Computed values

compound & symmetry & system & theory & remark & result & experimental value \\
\hline
triclinic copper molybdenum oxide (Cu$_3$Mo$_2$O$_9$) & P$\bar{1}$ & selenium atom occupying a copper lattice site (site 1 of 3), 1 in 6 & N12-SX & doubtful & calculated largest E$_g$ near the Fermi energy 2.282 eV & - \\
cubic perovskite SrSiO$_3$ & - & - & TPSSh & - & calculated largest E$_g$ near the Fermi energy 4.166 eV; calculated energy gap between occupied and unoccupied states 4.166 eV & - \\
orthorhombic Ga$_6$AlP$_4$As$_3$ & Imm2 & germanium atom occupying a phosphorus lattice site (site 2 of 4), 1 in 8 & DFT-HSE06 & - & calculated largest E$_g$ near the Fermi energy 1.488 eV; calculated energy gap between occupied and unoccupied states 0.000 eV & - \\
tetragonal potassium sodium lithium sulfide (KNaLi$_2$S$_2$) & P4mm & strontium atom occupying a potassium lattice site, 1 in 4 & DFT-HSE06 & - & calculated largest E$_g$ near the Fermi energy 3.340 eV; calculated energy gap between occupied and unoccupied states 0.000 eV & - \\
orthorhombic Ge$_2$Si$_3$ & Imma & neutral silicon interstitial, 50-atom cell & DFT-HSE06 & - & calculated largest E$_g$ near the Fermi energy 0.815 eV; calculated energy gap between occupied and unoccupied states 0.000 eV & - \\
M'-GdTaO$_4$ & - & hafnium atom occupying a tantalum lattice site, 12.5% Hf & DFT-HSE06 & - & calculated largest E$_g$ near the Fermi energy 4.680 eV; calculated energy gap between occupied and unoccupied states 0.734 eV; total magnetization of the cell 55 μB; highest spin moment of any atom 6.942 μB & - \\
β-LiAlH$_4$ & - & zinc atom occupying an aluminum lattice site, 10% Zn & DFT (LDA) & - & calculated largest E$_g$ near the Fermi energy 3.176 eV; calculated energy gap between occupied and unoccupied states 0.000 eV & - \\
trigonal zinc oxide (ZnO) & P3m1 & - & DFT-r2SCAN & - & calculated largest E$_g$ near the Fermi energy 1.164 eV; calculated energy gap between occupied and unoccupied states 1.164 eV & ZnO (wurtzite, P63mc): band gap = 3.37 eV (bulk) \\
tetragonal magnesium phosphide (MgP$_2$) & P4$_3$2$_1$2 & beryllium atom occupying a magnesium lattice site, 1 in 16 & TM & - & calculated largest E$_g$ near the Fermi energy 1.402 eV; calculated energy gap between occupied and unoccupied states 1.402 eV & - \\
Li2O & Pnma & Si substituting for Li (4-fold site), 1 in 32 & DFT-PBEsol & - & calculated largest E$_g$ near the Fermi energy 1.703 eV; calculated energy gap between occupied and unoccupied states 0.704 eV & undoped Li2O (Fm-3m): band gap = 8.0 eV \\
orthorhombic SeO$_2$ & Pmc2$_1$ & bismuth atom occupying a selenium lattice site (site 2 of 2), 1 in 8 & CAM-B3LYP & doubtful & calculated largest E$_g$ near the Fermi energy 5.216 eV & - \\
SrS$_2$O$_6$ & - & chlorine atom occupying a sulfur lattice site in a sheet, 12.5% Cl & HISS & - & calculated largest E$_g$ near the Fermi energy 3.444 eV; calculated energy gap between occupied and unoccupied states 3.444 eV; total magnetization of the cell 1 μB; highest spin moment of any atom 0.147 μB & - \\